Calculated properties

Calculations on Ge3Se (Cmcm) with r²SCAN yield a density of 5.980 g/cm³, a mean distance to the nearest neighbour of 2.659 Å, a lattice constant a of 3.417 Å, a lattice constant b of 9.960 Å, a lattice constant c of 9.689 Å and a mean distance from the Ge site to its first shell of neighbours of 3.080 Å.
With HSE06, we obtain for HMgOF (Pmn2_1) a volume of 8.8 Å³/atom. Experimentally, HMgOF (Pnma) has a volume of 9.10 Å³/atom (diffraction).
Calculations on MnFe11Pt4Pd2Ni2 (I4mm) with GGA-PBEsol yield a volume of 12.4 Å³/atom.
With r²SCAN, we obtain for SrRhO6Br (P312) an elastic Debye temperature of 442.9 K.
Calculations on InNbF8 (Amm2) with PET-MAD-S 1.6+D3(BJ) (machine-learned potential) (remark: without LO-TO splitting) yield a highest zone-center phonon frequency of 716 cm-1.
Calculations on ScHfBi (P4/nmm) with r²SCAN yield an elastic constant C33 of 162.4 GPa, an elastic constant C44 of 24.73 GPa, a Poisson's ratio (Hill average) of 0.322, a longitudinal speed of sound in a polycrystal of 3.569 km/s, a transverse speed of sound in a polycrystal of 1.828 km/s and an elastic Debye temperature of 211.1 K.
With GGA-PBEsol, we obtain for Mn6FeGaC2 (Fm-3m) (remark: doubtful) a volume of 10.9 Å³/atom.
Calculations on Cd2As2O7 (P-1) with PBE0-1/3 yield a computed smallest direct gap of 5.511 eV and a median energy of the optical transitions of 13.01 eV.
Calculations on Ni3AuCu2Sn2 (Amm2) (+2% uniaxial deformation along [001]) with r²SCAN yield a volume of 14.2 Å³/atom.
Calculations on CrAs2S4 (P-1) with GGA-PBEsol yield a volume of 18.9 Å³/atom.
With r²SCAN, we obtain for In2Si (Fm-3m) a lowest optical phonon at the zone centre (negative if imaginary) of 104.1 cm⁻¹.
With MACE-MPA-0 (machine-learned potential), we obtain for SnMn4Se2Te3 (I-4m2) (remark: without LO-TO splitting) a highest zone-center phonon frequency of 195 cm-1.
Calculations on a 2D slab of GeBiGaTe4 with LDA (remark: doubtful) yield a work function of 4.96 eV.
With r²SCAN, we obtain for vacancy-ordered double perovskite Rb2SnCl6 a density of 3.186 g/cm³, a mean distance to the nearest neighbour of 2.702 Å, a lattice constant a of 10.16 Å and a mean distance from the Rb site to its 12 nearest neighbours of 3.592 Å. Measurements on Rb2SnCl6 (Fm-3m) find a = 10.12 Å (K2PtCl6 type (J11)).
Calculations on VRh (P4/mmm) (-1% uniaxial strain along [100]) with GGA-PBEsol yield a volume of 13.1 Å³/atom. In the lab, unstrained VRh (P4/mmm) shows a volume of 13.58 Å³/atom (diffraction).
With PET-MAD-S 1.6 (machine-learned potential), we obtain for Zr2V2C3N (R-3m) (at the lattice parameters of Ti2V2C3N) a bulk modulus of 399 GPa.